Computed values

Hf1 Ti2 (P6/mmm, #191) / r2SCAN / V/N 19.1 Å³ per atom
Ba8 Cd1 O48 Sr7 Ti16 (I4mm, #107) / r2SCANh / V/N 12.4 Å³ per atom
half-Heusler YNiSb / r2SCAN / V/N 21.1 Å³ per atom; vs observed: volume = 20.96 Å³/atom (diffraction)
Ag1 Hg8 O16 Zn7 (P-1, #2) / r2SCANh / V/N 13.5 Å³ per atom
ordered Mg0.625Hg0.375 (P63/mcm, #193) / r2SCAN / V/N 21.6 Å³ per atom; vs observed: volume = 21.90 Å³/atom (diffraction)
V4AlC3 MAX phase / r2SCAN / V/N 10.4 Å³ per atom
feldspar-type SrGa2Si2O8 / r2SCAN / V/N 14.1 Å³ per atom; vs observed: volume = 13.97 Å³/atom (diffraction)
Co7 Mn1 (Fm-3m, #225) / r2SCAN / V/N 11.2 Å³ per atom
Al1 Fe3 Pt4 (P4/mmm, #123) / r2SCAN / V/N 14.0 Å³ per atom
Mg1 S3 Zn2 (Cmc21, #36) / r2SCANh / V/N 20.6 Å³ per atom
Ag2 Ca3 Sn1 (P-3m1, #164) / r2SCAN / V/N 26.0 Å³ per atom
ordered Hf0.25Ti0.75N (Cmmm, #65) / r2SCAN+rVV10 / V/N 10.0 Å³ per atom
F1 La1 O3 Si1 (P-62c, #190) / r2SCAN / V/N 13.1 Å³ per atom; vs observed: volume = 13.15 Å³/atom (diffraction)
Ag1 Na2 Sb1 (Cmcm, #63) / r2SCAN / V/N 26.2 Å³ per atom; vs observed: volume = 26.50 Å³/atom (diffraction)
Mn1 Ni2 (Cmmm, #65) / r2SCAN / V/N 11.5 Å³ per atom
Al1 Tc2 Zr3 (P4/mmm, #123) / r2SCAN / V/N 18.2 Å³ per atom
Li1 Ni2 O4 (Imma, #74) / HSE06 / V/N 9.1 Å³ per atom
Ca1 Sn1 Sr1 (Pnma, #62) / r2SCAN+rVV10 / V/N 34.5 Å³ per atom; vs observed: volume = 35.12 Å³/atom (diffraction)
Fe3 Tc7 (P21, #4) / r2SCAN / V/N 13.5 Å³ per atom
Hg1 Ho2 O4 (C2/m, #12) / r2SCAN / V/N 14.5 Å³ per atom; vs observed: volume = 14.80 Å³/atom (diffraction)
Hg1 In2 Se3 (R3m, #160) / r2SCAN+rVV10 / V/N 29.5 Å³ per atom
Ho2Ir3Ga9 (Cmcm) / r2SCAN / V/N 16.4 Å³ per atom
Hf1 Re1 Ti1 (Imma, #74) / r2SCAN / V/N 17.6 Å³ per atom
Ca7 Mg4 Ni1 O12 (P3m1, #156) / PBE0 / V/N 11.8 Å³ per atom
Au3 Mg2 (I4/mmm, #139) / r2SCAN+rVV10 / V/N 17.2 Å³ per atom
G-phase Zr6Ni16Ge7 / r2SCAN / V/N 13.3 Å³ per atom
As7 In8 Ni1 S32 (C2, #5) / r2SCAN+rVV10 / V/N 24.9 Å³ per atom
Ag2 Sn1 Te4 Zn1 (I-4, #82) / HSE06+D3 / V/N 30.6 Å³ per atom
Fe5Co6Ga (Immm) / OFR2 / V/N 11.2 Å³ per atom
Sb1 Te2 (P-3m1, #164) / vdW-DF-cx / V/N 31.1 Å³ per atom
Fe3 Zr1 (P3m1, #156) / r2SCAN / V/N 14.3 Å³ per atom
ZnSnAs2 (R3m) / r2SCAN+rVV10 / V/N 25.0 Å³ per atom; vs observed: ZnSnAs2 (I-42d): volume = 25.04 Å³/atom (diffraction)